Compound & Space group & System & lab value & Theory & Remark & Result \\
\hline
Sr2GdRuO6 & P21/c & - & - & HISS & not the ground state & calculated max. energy gap near EF 3.244 eV; calculated electronic gap between occupied and empty levels 3.244 eV; largest single-site spin moment (m_max) 6.912 μ_B \\
zinc-blende beryllium selenide & - & substitutional Bi impurity at the Be site, 1 of 27 replaced & undoped BeSe (F-43m): band gap 4.2 eV & DFT-HSE06 & - & calculated max. energy gap near EF 1.814 eV; calculated electronic gap between occupied and empty levels 0.000 eV \\
magnesium hexafluorozirconate & Fm3̄m & - & - & r2SCAN+D3(BJ) & - & calculated max. energy gap near EF 7.615 eV; calculated electronic gap between occupied and empty levels 7.615 eV \\
rubidium magnesium chloride & Pm3̄m & neutral Cl vacancy defect, 40-atom simulation cell & - & DFT-r2SCAN & - & calculated max. energy gap near EF 3.836 eV; calculated electronic gap between occupied and empty levels 0.749 eV \\
copper thiophosphate & Pmn2₁ & substitutional Mn impurity at the Cu site (site 1 of 2), 1 of 12 replaced & - & DSH & - & calculated max. energy gap near EF 1.577 eV; calculated electronic gap between occupied and empty levels 0.415 eV; net spin magnetization integrated over the cell 4 μ_B; largest single-site spin moment (m_max) 4.391 μ_B \\
Zn7SSe6 & Imm2 & - & - & GW (G₀W₀@r2SCAN) & - & calculated max. energy gap near EF 2.726 eV; calculated electronic gap between occupied and empty levels 2.726 eV \\
Al3PSb2 & Pm & Te substituting for Sb (site 4 of 4), 1 in 16 & - & DFT-PBEsol & - & calculated max. energy gap near EF 0.628 eV; calculated electronic gap between occupied and empty levels 0.000 eV \\
orthorhombic strontium stannate & Pnma & - & optical gap 4.1 eV (roughly, an indirect gap, at an unstated temperature) & DFT (LDA) & - & calculated max. energy gap near EF 2.208 eV; calculated electronic gap between occupied and empty levels 2.208 eV \\
NbTa₃K₄O₁₂ & Im3̄m & neutral O vacancy defect (next to 2 Ta), 40-atom simulation cell & - & DD-RSH-CAM & - & calculated max. energy gap near EF 2.345 eV; calculated electronic gap between occupied and empty levels 0.000 eV; net spin magnetization integrated over the cell 2 μ_B; largest single-site spin moment (m_max) 0.143 μ_B \\
CdAg₂SiS₄ & Pmn2₁ & substitutional Te impurity at the S site (site 1 of 3), Te doping level: 12.5% & undoped CdAg2SiS4 (Pmn21): band gap 2.56 eV (powder, diffuse reflectance) & DFT-PBEsol & - & calculated max. energy gap near EF 0.469 eV; calculated electronic gap between occupied and empty levels 0.469 eV \\
chalcopyrite magnesium silicon phosphide & I4̄2d & substitutional Au impurity at the Mg site, 1 of 16 replaced & undoped MgSiP2 (chalcopyrite, I-42d): band gap 2.34 eV (UV-vis-NIR transmittance) & r2SCAN+D3(BJ) & - & calculated max. energy gap near EF 0.871 eV; calculated electronic gap between occupied and empty levels 0.165 eV \\
zinc-blende MgSe & F-43m & Cl substituting for Se, 1 in 27 & undoped MgSe (zinc blende, F-43m): band gap 4.05 eV (300 K) & DFT-r2SCAN & - & calculated max. energy gap near EF 3.202 eV; calculated electronic gap between occupied and empty levels 0.000 eV \\